Hf2VCN2 in I4mm by GGA-PBEsol (remark: not the ground state) => mean nearest-neighbor separation 2.129 Å, lattice parameter a 3.133 Å, cell parameter along the c axis 13.22 Å, average nearest-neighbor distance at the 6-coordinate V site 2.193 Å
ordered Hf0.5Zr0.5N in P4/mmm, [100] axis strained uniaxially by +1% by LAK => theoretical bandgap 0.0 eV
ordered GeS0.5Se0.5, ultrathin sheet by GGA-PBEsol => lowest zone-centre optic mode frequency (negative when imaginary) 74.91 cm⁻¹
orthorhombic tungsten monoboride by PET-OMat-S (machine-learned potential) => V/N 11 Å³ per atom [experiment: WB (I41/amd): volume = 10.27 Å³/atom (diffraction)]
FeSeS in Pmn2_1, under biaxial strain of +2.4% in the (100) plane, other dimensions fixed by GGA-PBEsol => lowest zone-centre optic mode frequency (negative when imaginary) 157.2 cm⁻¹
SnGeO4 in P-3m1, -1% biaxial strain in the (0001) plane by rVV10 => strain-induced change in total energy 3.055 meV atom⁻¹, mean in-plane stress (negative in compression) -3.733 GPa
HfZr2SiO8 in I-4 by GGA-PBE => average electron effective mass 2.97 m₀
SnSi5 in P3m1 by GGA-PBE => elastic stiffness c33 164.0 GPa, elastic stiffness c44 47.79 GPa
LiBiO3 (lithium bismuthate) in R-3c by SevenNet-0 (machine-learned potential) (remark: without LO-TO splitting) => highest Γ-point phonon frequency 573 cm⁻¹
CuBiH4 in Cmmm by SevenNet-l3i5 (machine-learned potential) (remark: doubtful: it relaxed to a cell whose proportions differ from the given one's by over 8%) => formation energy 0.4 eV/atom
PbZnSe2 in P3m1 by PET-OMat-S (machine-learned potential) => formation energy -0.5 eV/atom
AgCu2Sn in Pmm2 by MACE-MPA-0 (machine-learned potential) => lowest zone-centre optic mode frequency (negative when imaginary) 50.54 cm⁻¹
InB5P6 in Amm2 by PBE+D3(BJ) => density 2.915 g/cm³, mean nearest-neighbor separation 1.898 Å, lattice parameter a 6.838 Å, cell length b 3.297 Å, cell parameter along the c axis 17.92 Å, average nearest-neighbor distance at the 3-coordinate In site 2.281 Å
ordered Zr0.25Ti0.75O2 in C2/m, biaxial ε∥ = +2%, (001) plane by DFT-LDA => distance from Zr to its farthest first-shell neighbor 2.078 Å, out-of-plane strain ε⊥ for the (001) orientation -2.540 %
ordered Ge0.25Si0.75C in Pmm2, biaxial ε∥ = -2%, (001) plane by DFT-LDA => density of electronic states g(E) within roughly 0.2 eV on either side of the Fermi level 0.187 states/eV per atom, strain-induced change in total energy 11.63 meV atom⁻¹, mean in-plane stress (negative in compression) -8.894 GPa
AlIn3As4 in P-43m by DFT-LDA (remark: without LO-TO splitting) => highest Γ-point phonon frequency 332 cm⁻¹
ordered Ge0.25Si0.75O2 in C2/m, biaxial ε∥ = +3%, (100) plane by rigid-ion Morse (force field) => V/N 9 Å³ per atom
In4GaScN6 in Cm by HSE06 hybrid DFT => theoretical bandgap 1.9 eV
ordered WS0.25Se1.75 in Pm, biaxial ε∥ = -1%, (001) plane by PBE+D3(BJ) => orientationally averaged effective hole mass (harmonic average) 0.873 m₀, strain-induced change in total energy 3.101 meV atom⁻¹, mean in-plane stress (negative in compression) -2.501 GPa
Hg6S5Se in P3m1 by MACE-MPA-0 (machine-learned potential) (remark: without LO-TO splitting) => highest Γ-point phonon frequency 258 cm⁻¹
BaBi2Cr2O7 in C2 by PBE+U => V/N 19 Å³ per atom
CaCdCoAs2 in I-4m2 by GGA-PBE => formation energy -0.3 eV/atom
ordered AlP0.5Sb0.5 in P-4m2 by PBE+D3 => lowest zone-centre optic mode frequency (negative when imaginary) 95.38 cm⁻¹
Li2O (lithium oxide) in Fm-3m by GGA-PBE => V/N 9 Å³ per atom [experiment: volume = 8.26 Å³/atom (diffraction)]
CaYAl8 in Cmmm by GGA-PBE => distance from Y to its farthest first-shell neighbor 3.557 Å
CoIrNi2Si4 in Pm by GFN1-xTB (tight binding) (remark: doubtful: it relaxed to a cell whose proportions differ from the given one's by over 8%; without LO-TO splitting) => highest Γ-point phonon frequency 368 cm⁻¹
WB4 (tungsten tetraboride) in Immm by MACE-MPA-0 (machine-learned potential) => V/N 9 Å³ per atom [experiment: WB4 (P63/mmc): volume = 7.42 Å³/atom (diffraction)]
ordered Sn0.5Ge0.5Se in Pmn2_1 by rev-vdW-DF2 => V/N 25 Å³ per atom
SnSiO4 in Cmmm, -0.8% uniaxial strain along [100] by PBE+D3 => V/N 10 Å³ per atom
Ag2S in Cmcm, started as P21/c by MACE-MPA-0+D3(BJ) (machine-learned potential) => energy per atom referenced to the Cmcm structure 0.00 meV atom⁻¹
alpha-cristobalite SiO2 in P41212, +2% biaxial strain in the (100) plane by GGA-PBEsol => theoretical bandgap 5.5 eV [experiment: unstrained SiO2 (phase not stated): band gap = 9.0 eV (indirect)]
FePtNi6 in Cmcm, +1.5% biaxial strain in the (010) plane by EAM (force field) => strain-induced change in total energy 5.155 meV atom⁻¹, mean in-plane stress (negative in compression) 4.851 GPa